Computed values

We ran DFT (PBEsol) on PtNi (R-3m) (spins ferromagnetic) and found that its ΔH_f is 0.0 eV per atom. In experiments on PtNi (P4/mmm), the formation enthalpy is -19 kJ/mol (298 K, calorimetry). We ran DFT (PBEsol) on CrSi (P213) (biaxially strained by +1.5% in the (111) plane) and found that its energy difference ΔE with respect to the unstrained lattice is 6.979 meV atom⁻¹ and its average in-plane normal stress (+ tensile, − compressive) is 6.179 GPa. We ran hybrid DFT (HSE06) on Co3Rh (Imm2) and found that its DOS near E_F (about ±0.2 eV) is 0.445 states/eV per atom, its degree of spin polarisation around E_F is -44.74 % and its highest spin moment of any atom is 2.155 μ_B. We ran MN12-SX on CB4Cl6O (R3m) (at 4 GPa) and found that its computed lowest direct band-gap energy E_dir is 5.369 eV. We ran PET-OMat-S (machine-learned potential) on CrF6W (R-3) and found that its lowest zone-center optical phonon frequency (negative if imaginary) is -358.9 cm^-1. We ran r²SCAN+SOC on Ca3Pb10Sr3 (C2) (remark: doubtful: it includes the strain energy of another functional's geometry) and found that its ΔH_f is -0.6 eV per atom. When Cu2CrGaO4 (P-3m1) (spins parallel) is calculated with hybrid DFT (HSE06), the computed bandgap is 2.8 eV. Experiment gives CuGa0.5Cr0.5O2 (alloy, rhombohedral delafossite, R-3m) a band gap of 2.79 eV (film, 300 K, UV-Vis transmittance). We ran optB88-vdW on CoIrSi2Sr2 (P-4m2) and found that its lowest zone-center optical phonon frequency (negative if imaginary) is 103.5 cm^-1. When Ba2F2IrRhSb2 (P-4m2) is calculated with vdW-DF-cx (remark: doubtful: it includes the strain energy of another functional's geometry), the ΔH_f is -1.9 eV per atom. We ran hybrid DFT (HSE06) on Ge2Mn2U (I4/mmm) (remark: doubtful: it includes the strain energy of another functional's geometry) and found that its ΔH_f is -0.2 eV per atom. When Ca6La (R-3) is calculated with PET-OMat-S (machine-learned potential), the elastic stiffness constant C11 is 30.87 GPa, the elastic stiffness constant C12 is 11.23 GPa, the elastic stiffness constant C13 is 8.22 GPa, the elastic stiffness constant C33 is 37.61 GPa and the elastic stiffness constant C44 is 4.44 GPa. We ran MGGAC on Hf6Sn2As (P-62m) and found that its DOS near E_F (about ±0.2 eV) is 0.332 states/eV per atom. We ran r²SCAN+D3(BJ) on C26H17F2NO4 (P-1) (at a pressure of 6 GPa) (remark: without LO-TO splitting) and found that its top zone-centre optical mode is 3336 cm^-1. When Cd3Hg2Te5 (R3m) (biaxially strained by +1% in the (11-20) plane) is calculated with hybrid DFT (HSE06), the length of lattice vector c is 57.36 angstrom, the crystal density is 6.393 g/cm3, the mean distance to the closest neighbouring atom is 2.848 angstrom, the shortest Cd–X distance (X in the first shell) is 2.847 angstrom, the distance from Cd to its farthest first-shell neighbor is 2.864 angstrom and the relative change in the (11-20) interplanar spacing is -0.832 %. When Co5Pt (P-62m) is calculated with PET-OMat-S (machine-learned potential), the bulk modulus is 149 GPa. We ran PET-OMat-S (machine-learned potential) on CrHf2NbN4 (I-4m2) and found that its lowest zone-center optical phonon frequency (negative if imaginary) is 18.16 cm^-1.